Crystal  Symmetry  System  Functional  Remark  Result  lab value
CdZn2Se3  P31m  -  r2SCAN  -  lowest zone-centre optic mode frequency (negative when imaginary) 45.50 cm-1; mean κ_lat (T = 300 K) 5.867 W m⁻¹ K⁻¹; phonon thermal conductivity perpendicular to the c-axis at 300 K 5.759 W m⁻¹ K⁻¹; lattice thermal conductivity parallel to c (300 K) 6.084 W m⁻¹ K⁻¹; directionally averaged lattice thermal conductivity at 300 K without isotope scattering 6.006 W m⁻¹ K⁻¹  -
cadmium monoxide  P63mc, #186  -  r²SCAN+SOC  -  atomic volume 16.3 Å³ per atom  CdO (Fm-3m): volume = 12.95 Å³/atom (diffraction)
AlGaN2  R3m, #160  ε_biax = +2% in the (0001) plane, all other strains zero  r2SCAN  -  ΔE vs. the undeformed cell 13.41 meV per atom; avg. in-plane stress (+ = tension) 9.651 GPa  -
Mg2SrAs2O8  R-3, #148  -  AK13  -  mean high-frequency relative permittivity 2.801; directionally averaged long-wavelength refractive index 1.673; birefringence (n_e − n_o) -0.019  -
Mg2PN3  Cmc21  +0.5% uniaxial strain along [001]  r2SCAN  -  static dielectric constant ε_0 9.2  -
Mg3Te2S  Cc, #9  under 0.5 GPa pressure  r²SCAN+D3(BJ)-ATM  -  mean high-frequency relative permittivity 4.707; directionally averaged long-wavelength refractive index 2.170  -
RbCsTe  P4/nmm, #129  -3% biaxial strain parallel to (001)  r2SCAN  -  ΔE vs. the undeformed cell 6.156 meV per atom; avg. in-plane stress (+ = tension) -0.597 GPa  -
2H-carborundum  -  -  rMGGAC  -  calculated E_gap 2.95 eV  band gap = 3.2 eV (2H)
WSb2  I4/mcm, #140  -  SCAN  -  average DOS within approximately ±0.4 eV of the Fermi level 0.607 states/eV per atom  -
TaSrNO2  P4mm, #99  in the BaTaNO2 lattice  SCAN  -  calculated E_gap 1.95 eV  unstrained TaSrNO2 (I4/mcm): optical gap = 2.1 eV (powder, diffuse reflectance onset)
BiRb2IO6  Fm-3m, #225  -  PBEsol  -  atomic volume 15.1 Å³ per atom  -
Ni2HfSi2  I4/mmm, #139  in the TiNi2Si2 lattice  BLYP  -  average DOS within approximately ±0.2 eV of the Fermi level 0.596 states/eV per atom  -
AgV3Hf2  R-3m, #166  -  WC  -  average DOS within approximately ±0.2 eV of the Fermi level 1.110 states/eV per atom  -
WLuSr2O6  C2/m, #12  +4.5% [100]/[010] shear strain  MS1  -  average DOS within approximately ±0.2 eV of the Fermi level 0.351 states/eV per atom  -
HgBeS2  P-4m2, #115  -  LDA  -  θ_D from elastic constants 288.9 K  -
MgVO3  Cmcm  -  revTPSS  -  net spin moment 0.20 μB per atom  -
VNb4C2N3  P-6m2, #187  -  MACE-MPA-0 (machine-learned potential)  -  G_H 139.7 GPa; aggregate Young's modulus Y (VRH) 370.7 GPa; second-order elastic constant C11 563.0 GPa; second-order elastic constant C12 245.7 GPa; second-order elastic constant C13 232.8 GPa; second-order elastic constant C33 664.7 GPa  -
AgPd3  Pm-3m, #221  -2.25% biaxial strain parallel to (001)  MACE-MPA-0 (machine-learned potential)  -  ΔE vs. the undeformed cell 6.657 meV per atom; avg. in-plane stress (+ = tension) -3.191 GPa  -
NbHf2N3  Immm, #71  -  PBEsol+DMFT  -  largest local d moment surviving at long times in the paramagnet 0.122 μB; highest instantaneous on-site magnetic moment of the d electrons 1.611 μB; mass enhancement m*/m 1.084  -
K2NiF2Br2  C2/m  -  r²SCAN+rVV10  -  atomic volume 21.5 Å³ per atom  -
ZrLa2N3  P-3m1, #164  -  PBEsol  -  bulk modulus B 170 GPa  -
Au2Na3I  P4/mmm, #123  -  SevenNet-0 (machine-learned potential)  -  bulk modulus B 23 GPa  -
K3GeSe3  C2/m, #12  -1.2% biaxial strain parallel to (010)  PET-MAD-S 1.6+D3(BJ) (machine-learned potential)  -  ΔE vs. the undeformed cell 1.384 meV per atom; avg. in-plane stress (+ = tension) -0.615 GPa  -
hR24-tungsten triboride  -  -  PET-OMat-S (machine-learned potential)  without LO-TO splitting  highest optical phonon frequency at Γ 987 cm-1  -